{"formula": "orthorhombic Cd₂Mg₂Cs₄Sb₃As", "sg": "Fmm2", "case": "at 1 GPa", "xc": "WC", "computed direct gap E_g,dir [eV]": 0.436}
{"formula": "orthorhombic LuSe₅", "sg": "Cmcm", "case": "at 3 GPa", "xc": "HSE06+D3(BJ)", "computed band gap E_g [eV]": 0.00}
{"formula": "monoclinic Sn₃Pt₂", "sg": "P2₁/m", "case": "+1.5% biaxial strain in the (010) plane", "xc": "CHGNet 0.3.0 (machine-learned potential)", "V/N [Å^3/atom]": 23.4, "lab value": "unstrained Sn3Pt2 (P63/mmc): volume 21.08 Å³/atom (diffraction)"}
{"formula": "orthorhombic Cd₂Mg₂CsAs₃", "sg": "Pmmm", "xc": "PBEsol", "longitudinal wave velocity of the polycrystalline aggregate [km/s]": 3.337, "transverse elastic wave velocity in the polycrystal [km/s]": 1.947, "θ_D from elastic constants [K]": 215.6}
{"formula": "tetragonal In₂CaAs", "sg": "P4/mmm", "xc": "LAK", "V/N [Å^3/atom]": 26.3}
{"formula": "YRu2Cu3", "sg": "P6/mmm", "xc": "HSE06", "mean density of states in a window of roughly ±0.2 eV centred on E_F [states/eV per atom]": 0.678, "G_VRH [GPa]": 47.65, "isotropic Young's modulus in the Voigt–Reuss–Hill (VRH) scheme [GPa]": 129.2, "c11 [GPa]": 199.7, "c12 [GPa]": 147.3, "c13 [GPa]": 93.79}
{"formula": "CdS", "sg": "R3m", "case": "-3% uniaxial strain along [1-100]", "xc": "r2SCAN", "m_e* [m₀]": 0.15, "lab value": "unstrained CdS (P63mc): electron mass 0.2 m_e (at Γ)"}
{"formula": "Sc2GeO5", "sg": "C2/c", "xc": "r2SCAN", "lattice parameter a [Å]": 10.92, "b [Å]": 10.49, "lattice parameter c [Å]": 10.65, "density [g/cc]": 3.968, "mean nearest-neighbour distance [Å]": 1.866, "cell angle beta (conventional cell) [deg]": 93.47}